With DFT (r2SCAN), we obtain for PaTlO3 in Pm-3m, #221 a calculated band gap of 3.0 eV.

With isotropic Eliashberg theory in r2SCAN, we obtain for InMgSc in P6_3/mmc, #194 an isotropic Migdal–Eliashberg critical temperature of 0.0 K.

With DFT (r2SCAN), we obtain for hexagonal close-packed ruthenium a volume per atom of 13 Å^3/atom. In experiments on it, the volume is 13.55 Å³/atom (diffraction).

With DFT (r2SCAN), we obtain for BiZr5 in R32, #155 a spectral bandwidth of optical hyperbolicity of 0.00 eV, a CIELAB chroma of 2, a lightness L* of 81, a redness (a*) of 0.00, a yellowness (b*) of 2 and a smallest principal plasma frequency ħω_p of 2.23 eV.

Calculations on Ba3Hf2O7 in I4/mmm (gap: HSE06, wavelength: 589, thickness: 500) with r2SCAN with independent particles and HSE06's gap, at 589 nm yield an index of refraction at λ = 589 nm (if hν is below the direct bandgap) of 2.015 and a Δn at 589 nm (for hν < direct E_g) of 0.025.

With DFT (PBEsol), we obtain for chromium aluminum carbide MAX phase a calculated band gap of 0.0 eV. In the lab, it shows a band gap of 0 eV (MAX phase, a metal, no gap).

Calculations on InHf2N in P6_3/mmc, #194 with DFT (r2SCAN) yield a volume per atom of 17 Å^3/atom.

With r2SCAN+U, of the electrons alone, at long wavelengths, we obtain for VMgNaO4 in Pnma, #62 a double refraction of 0.044 and an index of refraction (n) of 1.808.

With hybrid DFT (HSE06), we obtain for magnesium silicide (Mg2Si) in Fm-3m, #225 (temperature: 300) a c-axis κ_l at T = 300 K obtained by solving the BTE at the HSE06 level of 11.63 W/mK. Experiment gives it a thermal conductivity of 7.9 W/(m K) (antifluorite, lattice part).

Calculations on the (211) Zn4Pt2Y surface in I4/mmm, #139 with DFT (r2SCAN) yield a specific surface energy of 1.2 J/m².

Calculations on TaCrO5 in P4/n, #85 with r2SCAN+U+rVV10 yield a magnetic moment per atom of 0.1 μ_B/atom.

With DFT (r2SCAN), we obtain for Nb3SiC in Cmcm, #63 a 300 K resistivity of 8-nm-wide square nanowires from r2SCAN, corrected for spin-orbit interaction where applicable of 33.8 micro-ohm cm, a Drude momentum relaxation time of electrons at 300 K in r2SCAN, with any spin-orbit coupling correction included of 9.3 fs, an electrical resistivity due to phonon scattering at 77 K in the Ziman approximation, using r2SCAN with any correction for spin-orbit interaction of 4.27 micro-ohm cm, a bare plasma frequency from the r2SCAN functional, after any correction for spin-orbit effects of 3.65 eV, a r2SCAN phonon-limited temperature coefficient of resistivity α at 300 K with any correction for spin-orbit coupling of 0.407 % per K and a ratio of the largest to the smallest principal resistivity of 2.52.

Calculations on double perovskite barium indium niobate with r2SCANh yield a calculated direct gap E_g^dir of 4.99 eV, a calculated energy gap including spin-orbit interaction of 4.94 eV, a D_calc of 6.76 g/cm^3 and an energy above the convex hull of competing phases of -65 meV atom⁻¹.

With r2SCAN+rVV10, we obtain for In3ZnAsSe4 in P1, #1 a volume per atom of 27 Å^3/atom.

Calculations on Sr4Os6O19 in I23 with DFT (r2SCAN) yield a bulk elastic modulus of 135 GPa.

Calculations on RuCaGe in P4/nmm, #129 with DFT (r2SCAN) yield an intermediate-to-maximum principal plasma frequency ratio of 1, a solar absorptance α_s (flat surface) of 52 %, a visible light transmission (VLT) at 200 nm film thickness of 0.00 %, a localised surface plasmon Q factor (−ε_1/ε_2) for 555 nm light of 0.00, a power reflection coefficient at 555 nm of 45 % and a polarization-dependent reflectance difference (555 nm) of 14 points.

Calculations on NiBiO4 in I4_1md, #109 with Boltzmann equation in r2SCAN+U yield a proportion of κ_lat due to intermode phonon tunnelling at 300 K (Boltzmann transport, r²SCAN+U) of 3.53 % and a mean phonon Γ/ω at 300 K (r2SCAN+U BTE) of 1.57 %.

Calculations on Cs4TeO5 in I4, #79 with DFT (r2SCAN) yield a magnetic moment per atom of 0.0 μ_B/atom.

Calculations on ordered MgGe0.5Si0.5As2 in I-4, #82 with Boltzmann equation in r2SCAN+rVV10 yield a fraction of the phonon thermal conductivity carried by interband tunneling at 300 K (r2SCAN BTE) of 0.42 %, a κ_L anisotropy (max/min) at 300 K from the r²SCAN phonon BTE of 1.06, a lattice thermal conductivity along the least conductive direction at 300 K (BTE, r2SCAN) of 15.53 W/mK, a mean fractional phonon linewidth at T = 300 K from r²SCAN Boltzmann transport calculations of 0.60 % and an average lattice thermal conductivity at 300 K (r2SCAN+rVV10) of 15.9 W/mK.

With Boltzmann equation in PET-MAD, on a structure that the potential relaxed and DFT didn't, we obtain for BeZn3Se4 in I-42m, #121 (temperature: 300) an off-diagonal fraction κ_OD/κ_L at 300 K (phonon Boltzmann transport, MLFF) of 0.60 %, a four-phonon scattering fraction for heat-carrying phonons at 300 K (BTE, MLIP) of 12.3 %, a MFP below which phonons contribute 50% of κ_lat at 300 K (ML potential, BTE) of 172.3 nm, a κ_ph(300 K) along a from Boltzmann transport with a machine-learned force field of 17.06 W/mK, a MLIP-based phonon thermal conductivity in the b direction at 300 K from Boltzmann transport theory of 17.06 W/mK and a lattice thermal conductivity along [001] at 300 K obtained by solving the BTE with MLIP force constants of 15.51 W/mK.

Calculations on ZrY2O5 in Pnma, #62 with r2SCAN+rVV10 yield an E_form of -3.9 eV atom⁻¹.

With Boltzmann equation in r2SCAN, we obtain for AlGd3O6 in Cmc2_1, #36 a fraction of the phonon thermal conductivity carried by interband tunneling at 300 K (r2SCAN BTE) of 7.61 % and a mean fractional phonon linewidth at T = 300 K from r²SCAN Boltzmann transport calculations of 1.98 %.

With Meep, on r2SCAN with the gap of HSE06, we obtain for Bi2Mn2Ca in P-3m1, #164 an extinction ratio of the wire-grid polariser at a wavelength of 365 nm of 33.7 dB and a wire-grid polarizer transmittance at 365 nm of 64 %.

With ensemble Monte Carlo (on r2SCAN's valleys corrected by HSE06), we obtain for ZrCuCsS3 in Cmcm, #63 (remark: with couplings borrowed from higher states, still rising where the simulation ends) a maximum of the electron velocity–field curve of 0.87 10⁷ cm/s.